DFT results

Calculations on hexagonal TiFeAs [P-62m] with GGA-PBEsol yield an electronic DOS in a window of about ±0.2 eV centered on the Fermi energy of 0.849 states/eV per atom. With GGA-PBEsol, we obtain for cubic TiFe4Ir [F-43m] (↑↑↓↓ spin order) a mean nearest-neighbor separation of 2.458 Å. Calculations on La2InO2 [I4/mmm] with PET-OMat-S (machine-learned potential) yield a volume per atom of 24 Å3/atom. Calculations on rhombohedral RuCuO3 [R-3] with GGA-PBEsol yield a density of 6.995 g/cc, a mean nearest-neighbor separation of 1.956 Å, a lattice constant a of 4.976 Å, a c lattice constant of 14.12 Å and an average distance from the Ru site to its 6 nearest neighbors of 1.979 Å. Calculations on monoclinic Y2Nb2CSi2 [C2/m] with r²SCAN yield a formation enthalpy of -0.7 eV/atom. With PET-OMat-S (machine-learned potential), we obtain for tetragonal Al2TeS [P4/mmm] (remark: without LO-TO splitting) a highest Γ-point phonon frequency of 280 cm⁻¹. When PbWO4 (I41/a) is measured, the volume is 14.91 Å³/atom (1 K, diffraction). With GGA-PBEsol, we obtain for stolzite (lead(II) tungstate) a volume per atom of 15 Å3/atom. With mBEEF, we obtain for orthorhombic Ca8Pd5AuZn2 [Fmm2] (ordering with Fmm2 symmetry, 17% of pairs unlike) (remark: doubtful: it includes the strain energy of another functional's geometry) a formation enthalpy of -0.7 eV/atom. With GGA-PBEsol, we obtain for tetragonal SrYFe2O5 [P4/mmm] a bulk modulus B of 133 GPa. With r²SCAN, we obtain for BaCu2P2 [P4/nmm] (-1.5% biaxial strain in the (001) plane) a volume per atom of 18 Å3/atom. Calculations on orthorhombic InAlAsSb [Pmc2_1] (in the InAlPSb lattice) with r²SCAN yield a mean nearest-neighbor separation of 2.536 Å and an average distance from the As site to its 4 nearest neighbors of 2.534 Å. Calculations on tetragonal FeAl2B2 [P4/mbm] with HSE (remark: doubtful) yield a formation enthalpy of 0.0 eV/atom.